Computed values

crystal  space group  system  theory  atomic volume [Å3/atom]  measured
HfMoCN  P3m1  -  GGA-PBEsol  10.7  -
zinc telluride (ZnTe)  -  +1.6% biaxial strain in the (001) plane  rSCAN  28.7  unstrained ZnTe (F-43m): volume 28.08 Å³/atom (diffraction)